Computed values

compound & symmetry & theory & remark & E$_{form}$ [eV per atom] & experiment \\
\hline
TiVSn$_2$O$_8$ & No. 71 & r2SCAN & - & -2.39 & - \\
ordered ZnS$_{0.5}$Se$_{0.5}$ & No. 122 & HSE06 & - & -0.92 & - \\
Ta$_5$Rh$_2$ & No. 139 & r2SCAN+rVV10 & - & -0.26 & - \\
Pd$_2$Au & No. 139 & PET-OMat-S (machine-learned potential) & - & -0.06 & - \\
ordered Ga$_{0.25}$Al$_{0.75}$P$_{0.25}$As$_{0.75}$ & No. 156 & PBEsol & - & -0.43 & - \\
Ca$_6$HfSe$_2$S$_6$ & No. 225 & TPSS & - & -2.10 & - \\
cesium lead bromide (CsPbBr$_3$) & No. 140 & HSE06 & - & -1.46 & - \\
ordered Mg$_{0.4}$Hg$_{0.6}$S$_{0.2}$Te$_{0.8}$ & No. 160 & PET-OMat-S (machine-learned potential) & - & -0.41 & - \\
Hf$_2$NbSe$_6$ & No. 148 & MS-B86bl & doubtful: it includes the strain energy of another functional's geometry & -1.08 & - \\
KCaP & No. 189 & PET-MAD-S 1.6+D3(BJ) (machine-learned potential) & - & -0.67 & - \\
Sc$_2$BiAs & No. 166 & HSE06 & doubtful: it includes the strain energy of another functional's geometry & -1.21 & - \\
Li$_3$SbSeS$_3$ & No. 8 & PBEsol & - & -0.82 & - \\
TaW$_2$Ru & No. 6 & PET-OMAD-S (machine-learned potential) & - & 0.01 & - \\
BaSbO$_3$ & No. 148 & MACE-MPA-0 (machine-learned potential) & - & -2.17 & - \\
NbIrZn & No. 63 & HSE06 & - & -0.53 & - \\
HfPtZn & No. 189 & rSCAN & doubtful: it includes the strain energy of another functional's geometry & -0.88 & - \\
tetragonal yttrium oxyfluoride & - & TPSS & doubtful: it includes the strain energy of another functional's geometry & -3.93 & YOF (R-3m): formation enthalpy = -1235 kJ/mol (powder, 298 K, oxide melt drop solution calorimetry) \\
InAl2 & I4/mmm & r2SCAN & - & 0.15 & - \\
K2O & Pnma & LDA & doubtful: it includes the strain energy of another functional's geometry & -1.29 & K2O (Fm-3m): formation enthalpy = -361.5 kJ/mol (298 K) \\
Sr$_4$Ag & No. 221 & PET-OMat-S (machine-learned potential) & - & -0.09 & - \\
CaCu$_2$GaGe & No. 107 & r2SCAN & - & -0.38 & - \\
RbLiCdSeS & C2221 & r2SCAN+D4 & doubtful: it includes the strain energy of another functional's geometry & -1.24 & - \\
Ba3Sr2N2S2 & Cm & PBEsol & - & -1.20 & - \\
Fr$_2$LuAgI$_3$Br$_3$ & No. 42 & PET-MAD-S 1.6 (machine-learned potential) & - & -1.70 & - \\
LuCuO$_2$ & No. 194 & PBEsol & - & -2.38 & - \\
PbSnZn$_2$Te$_4$ & No. 82 & PBEsol & - & -0.17 & - \\
Fe6BGe2 & P-62m & r2SCAN+rVV10 & - & -0.12 & - \\
Hf$_4$PdGa & No. 97 & PBEsol & - & -0.43 & - \\
Bi$_3$SbTe$_4$Br$_4$ & No. 8 & r2SCAN+D3(BJ) & - & -0.58 & - \\
CuAgMnSiTe$_4$ & No. 82 & PBEsol & - & -0.01 & - \\
Ti4ZnC2Sb & P-6m2 & BLYP & doubtful: it includes the strain energy of another functional's geometry & -0.63 & - \\
KSrHgSb & No. 216 & PET-MAD-S 1.6 (machine-learned potential) & - & -0.75 & - \\